monoclinic CdHgS2 (space group C2), +2.4% biaxial strain in the (010) plane by HSE12 -> calculated bandgap 1.9 eV
cubic Ga4SbP3 (space group P-43m) by MS-PBEl -> V/N 23 Å3/atom
orthorhombic LuTaO4 (space group Cmc21) by SevenNet-l3i5 (machine-learned potential) -> VRH shear modulus G 53.39 GPa, Young's modulus (Voigt–Reuss–Hill average) 138.6 GPa, Voigt-Reuss-Hill Poisson ratio ν_VRH 0.298, speed of sound (longitudinal, polycrystalline) 4.625 km/s, polycrystalline shear wave velocity 2.481 km/s, Debye temperature (elastic) 347.3 K
TiPd5Si4 (space group P4/mmm) by DFT (PBEsol) -> V/N 14 Å3/atom
monoclinic ZrS3 (space group P21/m), -1.2% biaxial strain in the (001) plane by PET-OMat-S+D3(BJ) (machine-learned potential) -> strain energy Es 2.575 meV/atom, mean in-plane stress (negative in compression) -1.732 GPa
monoclinic In4As2NP (space group Cm), +1% uniaxial strain along [001] by r2SCAN meta-GGA -> lattice constant a 15.08 Å, lattice constant b 4.074 Å, c 7.137 Å, density ρ 5.605 g/cm^3, mean NN distance 2.395 Å, minimum first-shell coordination distance d_min of As 2.562 Å
trigonal BaZnO2 (space group P3121), -1.2% uniaxial strain along [0001] by DFT (PBEsol) (remark: without LO-TO splitting) -> highest-frequency Γ mode without LO–TO splitting 617 1/cm
cubic Y6InBiO2 (space group Fm-3m) by HSE12s -> calculated bandgap 0.0 eV
Sr2OsO6 (space group P-3) by SevenNet-l3i5+D3(BJ) (machine-learned potential) -> V/N 13 Å3/atom
cubic LaInF6 (space group Fm-3m) by r2SCAN meta-GGA -> electron band mass 0.78 m0
NaBaLaWO6 (space group F-43m) by DFT-LDA -> V/N 15 Å3/atom
trigonal AsNO (space group P32), on the lattice of PNO by r2SCAN meta-GGA -> mean NN distance 1.714 Å, average distance from the As site to its 4 nearest neighbors 1.725 Å
orthorhombic Ti3VW2Rh3Ga3 (space group Imm2) by r2SCAN meta-GGA (remark: not the ground state) -> magnetic moment 0.5 Bohr magnetons per atom
cubic Gd3GaO (space group Pm-3m), -3.6% uniaxial strain along [001] by DFT (PBEsol) (remark: not the ground state) -> magnetic moment 4.3 Bohr magnetons per atom
Z-phase TaCrN by HSE12s -> bulk modulus B 342 GPa
cubic VS2 (space group Pa-3), on the lattice of MnS2 by PBEsol+DMFT -> maximum dynamically screened moment of a d shell in the paramagnetic state 2.782 μB, maximum instantaneous local moment of a d shell 3.010 μB
rhombohedral Al5As4Sb (space group R3m) by PET-MAD-S 1.6 (machine-learned potential) -> E_form -0.5 eV per atom
WC-type RuB by SCAN -> calculated bandgap 0.0 eV
orthorhombic TiTaB2 (space group Amm2) by PBEsol+DMFT -> maximum dynamically screened moment of a d shell in the paramagnetic state 0.068 μB, maximum instantaneous local moment of a d shell 1.560 μB, quasiparticle mass enhancement factor m*/mb 1.059
tetragonal Ca3Al (space group P4/mmm), on the lattice of Ca3Mg by DFT-LDA -> average band velocity magnitude at EF 2.349 10⁵ m/s
rhombohedral LiCaSeCl (space group R3m) by DFT (PBEsol) (remark: without LO-TO splitting) -> highest-frequency Γ mode without LO–TO splitting 365 1/cm
rhombohedral TiMo6 (space group R-3m) by PET-OMat-S (machine-learned potential) -> E_form -0.1 eV per atom
Zr3In (space group P63/mmc) by r2SCAN meta-GGA -> V/N 22 Å3/atom; vs measured: Zr3In (Pm-3m): volume 22.18 Å³/atom (diffraction)
Ag2B2TeSe3 (space group C2) by HSE06 hybrid DFT -> V/N 20 Å3/atom
tetragonal SrAgSeCl (space group P4/nmm) by PET-OMAD-S (machine-learned potential) -> bulk modulus B 44 GPa
tetragonal PtPd2In (space group P4/mmm) by r2SCAN meta-GGA -> E_form -0.5 eV per atom
orthorhombic MgHg3S2Te2 (space group Amm2) by DFT (PBEsol) (remark: without LO-TO splitting) -> highest-frequency Γ mode without LO–TO splitting 303 1/cm
InGaAsSb (space group P4mm) by HSE06 hybrid DFT -> calculated bandgap 0.0 eV
rhombohedral ScAl2CNO (space group R-3m) by r2SCAN+rVV10 -> electron band mass 0.84 m0
In4BSb5 (space group R3m) by HSE06 hybrid DFT -> V/N 32 Å3/atom
tetragonal Ga7As6Bi (space group I-4m2) by PET-MAD-S 1.6+D3(BJ) (machine-learned potential) -> bulk modulus B 61 GPa
monoclinic TiSe2Br2 (space group C2/m) by HSE06+D3 (remark: without LO-TO splitting) -> highest-frequency Γ mode without LO–TO splitting 361 1/cm